crystal	symmetry	case	functional	remark	volume per atom [Å3/atom]	experiment
GeSiN2O	Cm	-0.5% uniaxial strain along [100]	PBE	-	13.0	-
ordered Ge₀.₅Si₀.₅C	P3m1	-	PBEsol	doubtful: the cell isn't fully relaxed	11.5	-
Cu₃Ni	I4/mmm	+2% [100] uniaxial strain	r2SCAN	-	11.2	-
Tl₂Ga₂SSe₃	P3m1	-	PET-OMat-S+D3(BJ) (machine-learned potential)	-	26.7	-
CaCu5-type lanthanum pentanickel	-	+1% (0001) biaxial strain	PBEsol	-	13.8	unstrained LaNi5 (P6/mmm): volume 14.46 Å³/atom (diffraction)
GaSc2N3	P3m1	-	PBE	-	13.6	-
MoSSe	P-6m2	-	optB88-vdW	-	19.8	-
ordered GeS₀.₆Te₀.₄	I4/mmm	-	PBE	-	23.5	-